ScZn<sub>3</sub>C<sub>2</sub> in P6/mmm by GGA-PBE (remark: doubtful) => density of states within about 0.2 eV of the Fermi level 0.429 states/eV per atom
SnSrHf<sub>2</sub>O<sub>6</sub> in P4/mmm, 3 GPa by PET-OMat-S (machine-learned potential) => volume 13.9 Å³/atom
CaCd<sub>2</sub>As<sub>2</sub> in P-3m1, -1.5% (0001) biaxial strain by PBEsol+D3(BJ) => volume 22.0 Å³/atom; vs expt.: unstrained CaCd2As2 (P-3m1): volume = 23.99 Å³/atom (diffraction)
VSeO<sub>4</sub> in P2<sub>1</sub>/c, in the ferromagnetic phase by GGA-PBEsol => largest spin moment on one atom 0.646 μB
Ag3SCl in R3 by r²SCAN => density 6.024 g/cm³, mean distance to the nearest neighbour 2.544 Å, lattice constant a 6.619 Å, lattice constant c 8.523 Å, mean distance from the Cl site to its 6 nearest neighbours 2.980 Å
Sb in Im-3m by LDA (remark: doubtful: it includes the strain energy of another functional's geometry) => energy relative to the R-3m structure 183.8 meV/atom
ordered Si<sub>0.5</sub>Ge<sub>0.5</sub> in C2/m by r²SCAN => volume 21.3 Å³/atom
cubic perovskite MgSnO<sub>3</sub> by HSE06@PBE => calculated band gap 2.36 eV; vs expt.: MgSnO3 (phase not stated): optical gap = 3.38 eV (film, direct allowed, spray-deposited from 1:1 Mg:Sn solution, annealed at 500 C, Tauc plot)